Computed values

Compound; Symmetry; System; experimental value; Method; Remark; Result
2H delafossite AgAlO2; -; Pt dopant on an Al site (Pt_Al), x_Pt = 12.5%; undoped AgAlO2 (β, cristobalite type): band gap 2.95 eV; LDA; -; "theoretical width of the largest electronic gap close to EF 1.231 eV; theoretical occupied-unoccupied gap 0.000 eV"
FNaNiO4S; C2/c; Li dopant on a Na site (Li_Na), 1 out of 4; -; r²SCAN; not the ground state; "theoretical width of the largest electronic gap close to EF 2.795 eV; theoretical occupied-unoccupied gap 2.795 eV"
CaZn2P2; P-3m1; neutral Ca-on-Zn antisite, 30-atom cell; -; HSE06@PBE; -; "theoretical width of the largest electronic gap close to EF 1.707 eV; theoretical occupied-unoccupied gap 1.707 eV"
Al4As3Sb; I-42m; -; -; evGW@r²SCAN; -; "theoretical width of the largest electronic gap close to EF 1.884 eV; theoretical occupied-unoccupied gap 1.884 eV"
CdZn3SeTe3; R3m; Bi substituting for Te (site 3 of 3), 1 in 12; -; RS-DDH; doubtful: a missing or small moment may come from starting with too little spin, or none; "theoretical width of the largest electronic gap close to EF 0.745 eV; theoretical occupied-unoccupied gap 0.000 eV; total spin moment ms of the cell 0.000 μ_B; largest atomic spin magnetic moment 0.000 μ_B"
ordered AlP0.375As0.5Sb0.125; Pm; neutral antisite Al on the Sb sublattice (Al_Sb), 64 atoms/cell; -; HISS; -; "theoretical width of the largest electronic gap close to EF 1.466 eV; theoretical occupied-unoccupied gap 1.466 eV"
ordered Cs1.5Na1.5As; R-3m; neutral Li at an interstitial site (Li_i), 32 atoms/cell; -; r²SCAN; -; "theoretical width of the largest electronic gap close to EF 0.580 eV; theoretical occupied-unoccupied gap 0.000 eV"
InAl3N4; P21; neutral In-on-Al antisite (site 1 of 3), 32-atom cell; -; vdW-DF-C09; -; "theoretical width of the largest electronic gap close to EF 2.592 eV; theoretical occupied-unoccupied gap 2.592 eV"
ordered In0.5Al0.5As0.5Sb0.5; Cm; neutral In monovacancy (V_In) (next to 4 As), 32 atoms/cell; -; BEEF-vdW; -; "theoretical width of the largest electronic gap close to EF 0.405 eV; theoretical occupied-unoccupied gap 0.000 eV"
BC4N4Tl; C2/c; Si dopant on a C site (Si_C), 1 out of 16; -; GAM; -; "theoretical width of the largest electronic gap close to EF 1.977 eV; theoretical occupied-unoccupied gap 1.977 eV"
AlCuSSe; I212121; -; -; vdW-DF2; -; "theoretical width of the largest electronic gap close to EF 1.439 eV; theoretical occupied-unoccupied gap 1.439 eV"
Al3As2BP2; R3m; -; -; HSE; -; "theoretical width of the largest electronic gap close to EF 1.452 eV; theoretical occupied-unoccupied gap 1.452 eV"
TaO2; I41/a; Sc substituting for Ta, 1 in 8; TaO2 (P42/mnm): band gap 0.3 eV (film, spectroscopic ellipsometry); HSE; -; "theoretical width of the largest electronic gap close to EF 2.677 eV; theoretical occupied-unoccupied gap 0.000 eV"
ordered Sn0.8Ge0.2S0.8Se1.2; P3m1; neutral antisite Se on the Sn sublattice (Se_Sn) (site 2 of 4), 45 atoms/cell; -; HSE06+D3(BJ); -; "theoretical width of the largest electronic gap close to EF 0.808 eV; theoretical occupied-unoccupied gap 0.808 eV"
cubic GeMg2; -; -; band gap 0.57 eV; optB88-vdW; -; "theoretical width of the largest electronic gap close to EF 0.241 eV; theoretical occupied-unoccupied gap 0.241 eV"
CaHf2O6Pb; Imm2; neutral O monovacancy (V_O) (site 1 of 3), 40 atoms/cell; -; HSE; -; "theoretical width of the largest electronic gap close to EF 2.288 eV; theoretical occupied-unoccupied gap 1.818 eV"
wurtzite-derived N3PZn2; -; -; band gap 3.7 eV (powder, diffuse reflectance); LDA; -; "theoretical width of the largest electronic gap close to EF 2.742 eV; theoretical occupied-unoccupied gap 2.742 eV"
Cu3PSe4; Pmn21; -; band gap 1.35 eV (optical band gap); HISS+SOC; -; "theoretical width of the largest electronic gap close to EF 1.854 eV; theoretical occupied-unoccupied gap 1.854 eV"
RbLiTe; P4/nmm; Ba substituting for Rb, 1 in 16; -; r²SCAN+D3(BJ); doubtful: the moment doesn't fit the electron count, so bands are partly filled on this k-mesh; "theoretical width of the largest electronic gap close to EF 2.885 eV; theoretical occupied-unoccupied gap 0.000 eV"
zincblende OZn; -; Ge dopant on a Zn site (Ge_Zn), 1 out of 16; undoped OZn (zinc blende, F-43m): band gap 3.27 eV; HSE; -; "theoretical width of the largest electronic gap close to EF 1.690 eV; theoretical occupied-unoccupied gap 0.749 eV"
beta-GaSe; P63/mmc; Be dopant on a Ga site (Be_Ga), x_Be = 25%; undoped GaSe (P63/mmc): band gap 2.0 eV; r²SCAN; -; "theoretical width of the largest electronic gap close to EF 0.727 eV; theoretical occupied-unoccupied gap 0.000 eV"
two-layer pseudowollastonite (CaO3Si); -; Sn dopant on a Si site (Sn_Si) (site 1 of 2), 1 out of 6; -; r²SCAN; -; "theoretical width of the largest electronic gap close to EF 3.865 eV; theoretical occupied-unoccupied gap 3.865 eV"
ordered Cd0.625Zn0.375S0.875Te0.125; Cm; -; -; HSE; -; "theoretical width of the largest electronic gap close to EF 2.012 eV; theoretical occupied-unoccupied gap 2.012 eV"
W4MoS6Te4; -; Cl substituting for S (site 2 of 6) in a sheet, 1 in 18; -; r²SCAN; doubtful: the run may have ended in a false, metastable or unconverged electronic or spin state; theoretical width of the largest electronic gap close to EF 1.282 eV